- hexagonal PdTiGe (P-62m, No. 189), -1.5% biaxial strain in the (0001) plane: DFT-PBE density of states N(E) averaged over approximately E_F ± 0.2 eV 0.548 states/eV per atom, energy difference ΔE with respect to the unstrained lattice 4.414 meV per atom, average in-plane stress (tensile positive) -2.869 GPa
- cubic GaP: DFT-PBEsol cell volume per atom 20 Å3/atom [expt.: volume = 20.24 Å³/atom (diffraction)]
- ZrOS (P213), +2.25% biaxial strain in the (001) plane: PW91 electron effective mass 0.98 m0
- monoclinic NiCo2MnB2 (Cm, No. 8): DFT-PBEsol lattice constant a 6.895 Å, lattice parameter b 4.141 Å, unit-cell parameter c 4.962 Å, crystallographic density D_x 8.220 g/cm3, ⟨d_NN⟩ 2.094 Å, β (conventional cell) 133.8 °
- rhombohedral NbTa2N3 (R32, No. 155), +1.6% biaxial strain in the (10-10) plane, other dimensions held: DFT (LDA) energy difference ΔE with respect to the unstrained lattice 14.56 meV per atom, average in-plane stress (tensile positive) 13.88 GPa
- YScAl2N4 (R-3m): DFT-PBEsol cell volume per atom 11 Å3/atom
- zinc-blende GaSb (F-43m): SevenNet-l3i5 (machine-learned potential) cell volume per atom 29 Å3/atom
- trigonal Mo2S3Se (P3m1, No. 156): r2SCAN+rVV10 density of states N(E) averaged over approximately E_F ± 0.2 eV 0.411 states/eV per atom
- tetragonal TiPbSr2O6 (P4mm, No. 99): rSCAN (remark: doubtful: it includes the strain energy of another functional's geometry) E_f -2.6 eV atom⁻¹
- rhombohedral NbKO3 (R3m, No. 160): PET-OMAD-S (machine-learned potential) (remark: without LO-TO splitting) highest Γ-point phonon frequency 554 cm^-1 [expt.: highest zone-centre phonon = 600 cm⁻¹ (A1(TO) frequency)]
- trigonal Ga2SeS (P3m1, No. 156), -4.5% biaxial strain in the (0001) plane: PBE+D3(BJ) lattice constant a 3.527 Å, unit-cell parameter c 32.12 Å, crystallographic density D_x 4.808 g/cm3, ⟨d_NN⟩ 2.377 Å, d_min(S–first shell) 2.333 Å, maximum first-shell bond length around sulfur 2.336 Å
- rhombohedral Ga13Ge2 (R-3m, No. 166): RPBE E_f 0.1 eV atom⁻¹
- rhombohedral ZnNiLa2S6 (R-3, No. 148), +3% biaxial strain in the (0001) plane: DFT (LDA) total density of states (TDOS) at E_F 0.523 states/eV per atom
- MoNbS3Se (Pm): rVV10 density of states N(E) averaged over approximately E_F ± 0.2 eV 0.516 states/eV per atom
- monoclinic V2BiLiO7 (C2, No. 5), +1.6% uniaxial strain along [001], other dimensions held: DFT-PBEsol (remark: doubtful) electron effective mass 1.96 m0
- Na2FeGe2O6 (Fdd2): DFT-r2SCAN magnetic moment per atom 0.4 Bohr magnetons per atom
- InSbSeTe2 (R3m): r2SCAN+D3(BJ) (remark: doubtful: it includes the strain energy of another functional's geometry) E_f -0.3 eV atom⁻¹
- cubic AgScRb2Br6 (Fm-3m, No. 225): DFT-PBE electron effective mass 0.52 m0
- wurtzite GaN, at 10 GPa: DFT-HSE06 calculated E_g 3.6 eV [expt.: GaN (2H, P63mc) at ambient pressure: band gap = 3.39 eV (direct)]
- cubic TbN (Fm-3m, No. 225), -0.8% uniaxial strain along [111]: DFT-PBEsol mean Fermi speed 0.682 10⁵ m/s, highest spin moment of any atom 6.021 Bohr magnetons [expt.: unstrained TbN (rock salt, Fm-3m): ordered moment = 7 μB (for Tb)]
- tetragonal NbP (I41md, No. 109), -1% biaxial strain in the (001) plane: DFT-PBE energy difference ΔE with respect to the unstrained lattice 3.977 meV per atom, average in-plane stress (tensile positive) -3.810 GPa
- Nb2InC MAX phase (P63/mmc), -0.75% biaxial strain in the (11-20) plane: revTPSS density of states N(E) averaged over approximately E_F ± 0.2 eV 0.436 states/eV per atom
- SnGeSi2O8 (Imm2), +1% biaxial strain in the (001) plane: DFT-PBEsol hole conductivity effective mass (directional harmonic mean) 1.357 m0, energy difference ΔE with respect to the unstrained lattice 1.876 meV per atom, average in-plane stress (tensile positive) 3.584 GPa
- trigonal WVSe2Te2 (P3m1, No. 156), on the lattice of NbWSe2Te2: PBE+D3(BJ) density of states N(E) averaged over approximately E_F ± 0.2 eV 0.257 states/eV per atom, DOS spin polarization near E_F -42.80 %, highest spin moment of any atom 0.803 Bohr magnetons
- orthorhombic SnGeN2 (Ima2, No. 46), -1% biaxial strain in the (001) plane: PET-OMAD-S+D3(BJ) (machine-learned potential) cell volume per atom 13 Å3/atom
- 39R-SiC, +3% biaxial strain in the (11-20) plane, other dimensions held: DFT-PBEsol calculated minimum direct band gap 2.724 eV [expt.: unstrained SiC (3C, F-43m): smallest direct gap = 6.0 eV (298 K)]
- cubic ZnMg3O4 (Pm-3m, No. 221), at 10 GPa: GW (G₀W₀@PBE) calculated E_g 4.9 eV
- cubic ScSe (F-43m, No. 216): PET-MAD-S 1.6 (machine-learned potential) (remark: doubtful: it includes the strain energy of another functional's geometry) relative energy E_rel (reference: P-3m1 structure) 263.2 meV per atom
- trigonal AlSbNP (P3m1, No. 156): PBE+D3(BJ) cell volume per atom 19 Å3/atom
- hexagonal BN (P-6m2, No. 187), -1.5% biaxial strain in the (0001) plane: HSE06@PBE calculated minimum direct band gap 5.927 eV [expt.: BN (hexagonal (layered), P63/mmc): smallest direct gap = 6.42 eV (film, 300 K, photocurrent excitation spectroscopy)]
- rhombohedral Sn2NiCu2Ag3 (R3m, No. 160), at 4 GPa: DFT (LDA) cell volume per atom 15 Å3/atom
- beta-Cu2P2O7 (C2/m): DFT-PBEsol d_min(O–first shell) 1.520 Å, maximum first-shell bond length around oxygen 1.581 Å